{"compound": "Nb2SiTe4", "space_group": "P-1", "method": "hybrid DFT (HSE06)", "calculated band gap [eV]": 0.4, "observed": "Nb2SiTe4 (monoclinic layered, P21/c): band gap = 0.3 eV (single crystal, 77 K, ARPES)"}
{"compound": "InSiSe3", "space_group": "C2/m, No. 12", "method": "r2SCAN+rVV10", "volume [Å³ per atom]": 25}
{"compound": "Cu3WO6", "space_group": "Pa-3, No. 205", "system": "temperature: 300", "method": "r2SCAN+U", "remark": "without scattering by spins", "lattice thermal conductivity in its best direction at 300 K by the Boltzmann equation in r2SCAN+U [W/(m K)]": 1.50, "mean lattice thermal conductivity with one isotope of each element at 300 K by the Boltzmann equation in r2SCAN+U [W/(m K)]": 1.50, "lattice thermal conductivity along a at 300 K by the Boltzmann equation in r2SCAN+U [W/(m K)]": 1.50, "lattice thermal conductivity along b at 300 K by the Boltzmann equation in r2SCAN+U [W/(m K)]": 1.50, "lattice thermal conductivity along c at 300 K by the Boltzmann equation in r2SCAN+U [W/(m K)]": 1.50}
{"compound": "GaSi2As", "space_group": "R3m", "method": "Boltzmann transport at a constant relaxation time (r2SCAN's bands fitted to HSE06's, with spin-orbit coupling)", "conductivity mass with 10²⁰ holes per cm³ at 300 K [mₑ]": 0.91, "Seebeck coefficient with 10²⁰ holes per cm³ at 300 K from the bands alone [μV/K]": 83, "ratio of the best axis's peak power factor with electrons at 300 K to the worst axis's at that doping": 391.7, "ratio of the best axis's peak power factor with holes at 300 K to the worst axis's at that doping": 2.7, "complexity factor with 10²⁰ electrons per cm³ at 300 K": 6.1, "complexity factor with 10²⁰ holes per cm³ at 300 K": 0.6}
{"compound": "Mg2Rh2B", "space_group": "Cmce, No. 64", "method": "DFT (r2SCAN)", "resistivity at 300 K of a square wire 8 nm wide in r2SCAN [μΩ cm]": 20.3}
{"compound": "Na3Li2Cu3Ti4O12", "space_group": "Cmcm", "method": "r2SCAN+U", "formation energy [eV per atom]": -2.5}
{"compound": "BiAsO3", "space_group": "P21/c, No. 14", "method": "HSE06+D3", "formation energy [eV per atom]": -1.3}
{"compound": "Dy6Ga3Sn7", "space_group": "P-6", "method": "DFT (PBEsol)", "phonon-limited resistivity at 300 K along the best direction [μΩ cm]": 24.66, "ratio of the highest to the lowest resistivity by direction": 1.05, "phonon-limited resistivity at 77 K by Ziman's formula [μΩ cm]": 4.85, "rise of the phonon-limited resistivity with temperature at 300 K [% per K]": 0.349, "Drude lifetime of the electrons at 300 K [fs]": 15.6, "plasma energy in PBEsol [eV]": 3.54}
{"compound": "CdZn3Te4", "space_group": "P-43m, No. 215", "method": "HSEsol", "remark": "without LO-TO splitting", "highest zone-center phonon frequency [cm⁻¹]": 179}
{"compound": "MoPt2-type WPt2", "system": "spin-orbit: if heavy", "method": "the Boltzmann equation for a metal (on r2SCAN's electron-phonon coupling, with PBEsol's spin-orbit correction)", "phonon-limited resistivity at 300 K in r2SCAN, with any correction for spin-orbit coupling [μΩ cm]": 19.06, "phonon-limited resistivity at 300 K along the best direction in r2SCAN, with any correction for spin-orbit coupling [μΩ cm]": 10.55, "ratio of the highest to the lowest resistivity by direction in r2SCAN, with any correction for spin-orbit coupling": 4.90, "mean free path of electrons at 300 K in r2SCAN, with any correction for spin-orbit coupling [nm]": 5.7, "Drude lifetime of the electrons at 300 K in r2SCAN, with any correction for spin-orbit coupling [fs]": 7.9, "resistivity at 300 K of a square wire 8 nm wide [μΩ cm]": 14.5}
{"compound": "AgAlO2", "space_group": "Pna21", "method": "DFT (r2SCAN)", "shear modulus [GPa]": 32, "Young's modulus [GPa]": 87}
{"compound": "TiO", "space_group": "P63/mmc, No. 194", "method": "r2SCAN+U", "largest atomic moment [μB]": 0.78, "magnetisation [T]": 0.00, "lead of parallel spins over the best other order [meV per magnetic atom]": -34}
{"compound": "Ba3Sr2Ge2N6", "space_group": "C2/m, No. 12", "method": "r2SCAN with the gap of HSE06, with independent particles", "film's extinction coefficient k at 193 nm": 1.16, "film's refractive index n at 193 nm": 2.19}
{"compound": "Be3TaBO7", "space_group": "R3m", "method": "DFT (r2SCAN)", "volume [Å³ per atom]": 9}
{"compound": "PON", "space_group": "Ima2", "method": "DFT (r2SCAN)", "formation energy [eV per atom]": -1.2, "observed": "PON (alloy, I-42d): formation enthalpy = -1.284 eV/atom (298 K, high-temperature solution calorimetry in sodium molybdate melt)"}
{"compound": "Ga3B17N18", "space_group": "Amm2, No. 38", "method": "hybrid DFT (HSE06)", "net magnetic moment [μB per atom]": 0.0}
{"compound": "Zn10PbSn", "space_group": "I41/amd, No. 141", "method": "DFT (r2SCAN)", "formation energy [eV per atom]": 0.1}
{"compound": "HfCo7", "space_group": "P4/mmm, No. 123", "method": "phonons alone in PBEsol, with the spins held in order, at 300 K", "phonon-limited resistivity at 300 K [μΩ cm]": 13.51, "phonon-limited mean free path of electrons at 300 K [nm]": 20.0}
{"compound": "K2LiVO4", "space_group": "P21/c, No. 14", "method": "DFT (PBEsol)", "formation energy [eV per atom]": -2.3}
{"compound": "KNaCaSiS4", "space_group": "P2, No. 3", "method": "hybrid DFT (HSE06)", "calculated least direct gap [eV]": 4.04, "density [g/cm³]": 2.22, "energy above competing phases [meV/atom]": 46}
{"compound": "B20 RhSn", "method": "DFT (r2SCAN)", "net magnetic moment [μB per atom]": 0.0}
{"compound": "C2O2F6", "space_group": "C2, No. 5", "method": "r2SCAN+rVV10", "net magnetic moment [μB per atom]": 0.0}
{"compound": "Hf2IrAl3", "space_group": "Ama2", "method": "DFT (r2SCAN)", "bulk modulus [GPa]": 162}
{"compound": "OsS2", "space_group": "Pnnm, No. 58", "method": "DFT (r2SCAN)", "formation energy [eV per atom]": -0.5, "observed": "OsS2 (Pa-3): formation enthalpy = -34.9 kcal/mol, or -0.504 eV/atom (298 K)"}
{"compound": "RuCuZn4", "space_group": "Amm2, No. 38", "method": "DFT (r2SCAN)", "volume [Å³ per atom]": 13}
{"compound": "TiSi2O6", "space_group": "C2, No. 5", "method": "DFT (r2SCAN)", "electronic permittivity": 2.77, "lowest optical vibration at Γ [cm⁻¹]": 88, "highest vibration at Γ, with the longitudinal shift [cm⁻¹]": 1180}
{"compound": "PbSn2O6", "space_group": "P42/mnm, No. 136", "method": "hybrid DFT (HSE06)", "calculated least direct gap [eV]": 1.69, "calculated band gap with spin-orbit coupling [eV]": 1.71}
{"compound": "Sr4YRh5Al20Si10", "space_group": "P4/m, No. 83", "method": "DFT (r2SCAN)", "density [g/cm³]": 4.05, "energy above competing phases [meV/atom]": 5, "cohesive energy [eV/atom]": 4.51, "states at Fermi level [per eV per atom]": 0.23}
{"compound": "HgGeF6", "space_group": "P-1, No. 2", "method": "DFT (r2SCAN)", "net magnetic moment [μB per atom]": 0.0}
{"compound": "InPaO3", "space_group": "Pm-3m, No. 221", "method": "hybrid DFT (HSE06)", "volume [Å³ per atom]": 17}
{"compound": "Ba8Pt3Cu", "space_group": "R-3m, No. 166", "method": "r2SCAN, with independent particles", "film's extinction coefficient k at 193 nm": 0.85, "film's refractive index n at 193 nm": 0.81}
{"compound": "Cd2Ge2AsP3", "space_group": "C2, No. 5", "system": "start: r²SCAN, carriers: holes", "method": "G₀W₀@r2SCAN, with spin-orbit coupling where it matters, at 300 K", "density-of-states mass of the holes by G0W0 [mₑ]": 0.31}